Within PET-OMAD-S (machine-learned potential), HfZrTi$_2$Nb$_4$Ge$_4$ (#38) (pressurized to 8 GPa) is found to have an atomic volume of 16.5 Å3/atom.

Within r2SCAN meta-GGA, MgPb4S5 (R-3m) (-0.5% uniaxial strain along [11-20]) is found to have an atomic volume of 24.8 Å3/atom.

Within r²SCAN+D3(BJ), C12H4I4O2S4 (P-1) (at 3 GPa) is found to have an atomic volume of 14.7 Å3/atom. Experimentally, C12H4I4O2S4 (P-1) at ambient pressure has a volume of 17.76 Å³/atom (300 K, diffraction).

Pu2C3-type yttrium sesquicarbide (-1% [110] uniaxial strain) was studied in mBEEF, where its atomic volume equals 14.1 Å3/atom.

Within DFT (PBEsol), AlIn$_4$Sb$_3$As$_2$ (#160) is found to have an atomic volume of 30.9 Å3/atom.

Within optB88-vdW, Zn$_3$SnO (#221) is found to have an atomic volume of 16.0 Å3/atom.

NaCuSe (#194) was studied in r²SCANh, where its atomic volume equals 19.7 Å3/atom. When NaCuSe (P4/nmm) is measured, the volume is 19.11 Å³/atom (diffraction).

AgHf$_2$N$_3$ (#164) was studied in HSE06 hybrid DFT, where its atomic volume equals 12.7 Å3/atom.

MoRuFe$_2$ (#123) was studied in revTPSS (remark: not the ground state; doubtful), where its atomic volume equals 12.4 Å3/atom.

Within PET-OMat-S (machine-learned potential), VMoSiC3 (P3m1) is found to have an atomic volume of 11.6 Å3/atom.

Within SG4, Cd5Pb3S7Te (Cm) is found to have an atomic volume of 26.8 Å3/atom.

Within DFT (PBEsol), RhIn$_3$ (#136) (pressurized to 6 GPa) is found to have an atomic volume of 20.4 Å3/atom.

Within DFT (PBEsol), LiAlSiGeO$_6$ (#3) ((010)-plane biaxial strain: +1%) is found to have an atomic volume of 14.1 Å3/atom.

Within DFT (PBEsol), Pd$_2$AlSi (#14) is found to have an atomic volume of 14.8 Å3/atom.

Within HSE06 hybrid DFT, Cd$_3$Zn$_4$Te$_7$ (#8) is found to have an atomic volume of 31.6 Å3/atom.

Within SevenNet-0 (machine-learned potential), CsKPdSi2 (P-6m2) is found to have an atomic volume of 40.9 Å3/atom.

Within HSE06 hybrid DFT, Mg$_2$CdHgSe$_4$ (#121) is found to have an atomic volume of 27.7 Å3/atom.

Within r2SCAN meta-GGA, Y$_2$Co$_2$O$_5$ (#84) is found to have an atomic volume of 11.5 Å3/atom.

Within GAM, inverse Heusler Fe$_2$CoSi (#216) ((001)-plane biaxial strain: +3%) is found to have an atomic volume of 11.2 Å3/atom.

Pb$_4$Sn$_3$S$_6$Se (#8) (+1% [010] uniaxial strain) was studied in PET-OMAD-S (machine-learned potential), where its atomic volume equals 25.3 Å3/atom.

Ta$_2$Mo$_5$ (#139) was studied in vdW-DF3-opt1, where its atomic volume equals 16.0 Å3/atom.

Mg$_4$Zn$_3$O$_7$ (#160) was studied in BLYP, where its atomic volume equals 10.2 Å3/atom.

Within Stillinger-Weber (force field), Hg4SSeTe2 (I-4) (+0.8% biaxial strain in the (100) plane) is found to have an atomic volume of 30.1 Å3/atom.

Zn$_6$TiO$_8$ (#225) was studied in HSE06 hybrid DFT, where its atomic volume equals 10.5 Å3/atom.